{"compound": "In4P3Sb", "space_group": "Amm2", "system": "-0.75% biaxial strain in the (100) plane", "method": "SOGGA", "energy relative to the unstrained structure [meV/atom]": 1.119, "half-trace of the in-plane stress tensor (compression negative) [GPa]": -0.867}
{"compound": "AgMoRu", "space_group": "#107", "method": "HSE12s", "incompressibility [GPa]": 163}
{"compound": "Zr2PdAl3", "space_group": "R-3m", "system": "-1.5% uniaxial strain along [1-100]", "method": "PET-OMat-S (machine-learned potential)", "energy relative to the unstrained structure [meV/atom]": 2.380, "uniaxial stress σ (positive in tension) [GPa]": -2.894}
{"compound": "Al2Ga2S7Sr2Te", "space_group": "#8", "system": "uniaxial [100] strain of +1.2%", "method": "GLLB-SC", "calculated E_g^dir [eV]": 4.601}
{"compound": "In2O7Si2", "space_group": "#12", "system": "uniaxial [001] strain of +1%", "method": "hybrid DFT (HSE06)", "remark": "without LO-TO splitting", "ω_max(Γ) [cm^-1]": 1153, "experimental value": "unstrained In2O7Si2 (C2/m): highest zone-centre phonon 1175 cm⁻¹ (infrared spectroscopy)"}
{"compound": "rock-salt SSr", "system": "uniaxial [111] strain of +1.6%", "method": "DFT-LDA", "calculated E_g^dir [eV]": 2.751, "experimental value": "unstrained SSr (NaCl type, Fm-3m): smallest direct gap 4.83 eV (single crystal, 2 K, direct gap at X point)"}
{"compound": "PtRh2", "space_group": "#63", "method": "rSCAN", "DOS within ~0.2 eV of E_F [states/eV per atom]": 1.834}
{"compound": "B4NbZr", "space_group": "#51", "system": "superlattice with 2/2 periodicity", "method": "hybrid DFT (HSE06)", "remark": "doubtful: it includes the strain energy of another functional's geometry", "heat of formation [eV per atom]": -0.9}
{"compound": "Mo5Pt", "space_group": "#65", "method": "PET-MAD-S 1.6 (machine-learned potential)", "incompressibility [GPa]": 212}
{"compound": "AtH4N", "space_group": "#44", "system": "+1% biaxial strain parallel to (001)", "method": "PBEsol0", "calculated energy gap [eV]": 4.4}
{"compound": "Ga2ScY", "space_group": "#38", "method": "DFT (r2SCAN)", "remark": "without LO-TO splitting", "ω_max(Γ) [cm^-1]": 221}
{"compound": "Ga2In3MgO8", "space_group": "#44", "method": "DFT (r2SCAN)", "crystal density [g/cm^3]": 6.140, "average nearest-neighbor distance [Å]": 2.052, "a [Å]": 6.113, "unit-cell parameter b [Å]": 6.392, "unit-cell parameter c [Å]": 8.807, "average nearest-neighbor distance around Ga (CN = 4) [Å]": 2.025}
{"compound": "MgZn4Se3Te2", "space_group": "Cm", "system": "+1% biaxial strain in the (001) plane", "method": "DFT (PBEsol)", "atomic volume [A^3/atom]": 26}
{"compound": "Cd3ZnS3Se", "space_group": "R3m", "method": "Stillinger-Weber (force field)", "wavenumber of the lowest-lying optical phonon at the Brillouin zone centre (negative if imaginary) [cm^-1]": 119.8}
{"compound": "LaMg4Y", "space_group": "#216", "system": "ε_biax = -4.5% in the (110) plane, all other strains zero", "method": "hybrid DFT (HSE06)", "calculated energy gap [eV]": 0.0}
{"compound": "K2CdZnF6", "space_group": "Fm-3m", "method": "hybrid DFT (HSE06)", "crystal density [g/cm^3]": 4.026, "average nearest-neighbor distance [Å]": 2.243, "a [Å]": 8.483, "mean K-site bond distance (CN = 12) [Å]": 3.001}
{"compound": "AgCuGePbS3Se", "space_group": "#1", "method": "PET-OMat-S (machine-learned potential)", "wavenumber of the lowest-lying optical phonon at the Brillouin zone centre (negative if imaginary) [cm^-1]": 23.06}
{"compound": "CuSc2Si2", "space_group": "#127", "method": "DFT (r2SCAN)", "crystal density [g/cm^3]": 4.209, "average nearest-neighbor distance [Å]": 2.529, "a [Å]": 6.351, "unit-cell parameter c [Å]": 4.102, "mean Cu-site bond distance (CN = 4) [Å]": 2.481}
{"compound": "SrAgLiGe2", "space_group": "I-4m2", "system": "on the lattice of SrAgCuGe2", "method": "PET-OMat-S (machine-learned potential)", "remark": "without LO-TO splitting", "ω_max(Γ) [cm^-1]": 347}
{"compound": "AlAsCa", "space_group": "#139", "method": "PET-OMAD-S (machine-learned potential)", "remark": "without LO-TO splitting", "ω_max(Γ) [cm^-1]": 281}
{"compound": "AuNiPd4", "space_group": "#123", "method": "DFT (PBEsol)", "DOS within ~0.2 eV of E_F [states/eV per atom]": 1.229, "spin polarisation near the Fermi level [%]": -43.12, "G_H [GPa]": 62.89, "Young's modulus E in the Hill approximation [GPa]": 170.8, "elastic stiffness constant C11 [GPa]": 288.3, "elastic stiffness constant C12 [GPa]": 135.2}
{"compound": "In5AlP4As2", "space_group": "P3m1", "system": "+0.8% biaxial strain in the (0001) plane", "method": "PET-MAD-S 1.6 (machine-learned potential)", "remark": "without LO-TO splitting", "ω_max(Γ) [cm^-1]": 421}
{"compound": "Ge3SeSn2Te4", "space_group": "#160", "method": "r2SCAN+rVV10", "harmonic average of the effective mass of holes over crystal directions [m_e]": 0.364}
{"compound": "As2W", "space_group": "#12", "system": "-1% biaxial strain parallel to (001)", "method": "DFT (r2SCAN)", "calculated energy gap [eV]": 0.0}
{"compound": "AgCsO2Rb4Te", "space_group": "#123", "method": "r2SCAN+D4", "low-frequency dielectric constant": 8}
{"compound": "Au2MoPt2", "space_group": "#164", "system": "uniaxial [1-100] strain of +2%", "method": "hybrid DFT (HSE06)", "wavenumber of the lowest-lying optical phonon at the Brillouin zone centre (negative if imaginary) [cm^-1]": 31.61}
{"compound": "La6N4STe", "space_group": "#12", "method": "DFT (r2SCAN)", "mean Te-site bond distance (CN = 6) [Å]": 3.159}
{"compound": "CoGa2S4", "space_group": "I-4", "method": "r2SCAN+rVV10", "highest spin moment of any atom [μ_B]": 2.402}
{"compound": "AlNb2V3", "space_group": "#166", "system": "ε_biax = +2.4% in the (11-20) plane, all other strains zero", "method": "PET-OMAD-S (machine-learned potential)", "energy relative to the unstrained structure [meV/atom]": 17.32, "half-trace of the in-plane stress tensor (compression negative) [GPa]": 7.384}
{"compound": "AlBrCl5Rb", "space_group": "#1", "method": "vdW-DF3-opt1", "E_mix (ref. RbAlBr6 and RbAlCl6, both P1) [meV/atom]": -53.26}
{"compound": "HgMg3SSe3", "space_group": "#38", "method": "DD-PBE0", "calculated energy gap [eV]": 2.5}
{"compound": "AlAsGaSb", "space_group": "#25", "system": "pressure: 1.5 GPa", "method": "DFT (r2SCAN)", "longest As bond length in the first coordination shell [Å]": 2.489, "relative volume change [%]": -2.236}